Simulation summary

We ran PBE on SnPbCs2Br6 (space group No. 123) (+2.4% equibiaxial strain in (110), other strain components zero) and found that its calculated smallest direct gap is 1.268 eV. We ran HSE06 on Cs2BrI (space group P4/mmm) and found that its calculated smallest direct gap is 5.095 eV. When Al2PAs (space group No. 160) is calculated with GW (G0W0 from PBE), the calculated smallest direct gap is 2.966 eV. We ran HSE06@PBE on GeSiO4 (space group No. 14) ([010] axis strained uniaxially by +1%) and found that its calculated smallest direct gap is 4.932 eV. We ran PBE on a sheet of SnTiS4 (ε_xx = +3%, other strain components zero, x ∥ shortest lattice vector) and found that its calculated smallest direct gap is 0.624 eV. We ran PBEsol on germanium(IV) nitride (space group No. 159) (+2% (0001) biaxial strain) and found that its calculated smallest direct gap is 1.779 eV. We ran PBE on YAlO3 (space group R32) (+1.2% uniaxial strain along [1-100]) and found that its calculated smallest direct gap is 4.277 eV. When sodium orthoantimonate (space group No. 218) (-1% (111) biaxial strain) is calculated with HSE06@PBE, the calculated smallest direct gap is 4.087 eV. We ran LDA on cubic LaAlO3 (space group No. 221) and found that its calculated smallest direct gap is 3.546 eV. In the lab, LaAlO3 (R-3c) shows a band gap of 5.6 eV (single crystal, optical measurement). When HfSi2O6 (space group No. 21) is calculated with revPBE, the calculated smallest direct gap is 5.441 eV. We ran HSE06@PBE on B6Sb (space group No. 166) and found that its calculated smallest direct gap is 3.168 eV. When PbGeTi2O6 (space group P4/mmm) is calculated with PBE, the calculated smallest direct gap is 1.864 eV. We ran RPBE on HfTi3O8 (space group C2/m) (-1.6% uniaxial strain along [001]) and found that its calculated smallest direct gap is 1.914 eV. When zinc germanium nitride (space group No. 156) (at the lattice parameters of ZnSiN2) is calculated with PBE0, the calculated smallest direct gap is 1.658 eV. Measurements on unstrained ZnGeN2 (orthorhombic, Pna21) find a band gap of 3.3 eV. When AlGaIn2O6 (space group No. 8) (+3% (001) biaxial strain) is calculated with HSE06+D4, the calculated smallest direct gap is 2.731 eV. When zirconium(IV) chloride (space group No. 13) (P = 2 GPa) is calculated with r2SCAN+D3(BJ), the calculated smallest direct gap is 3.757 eV.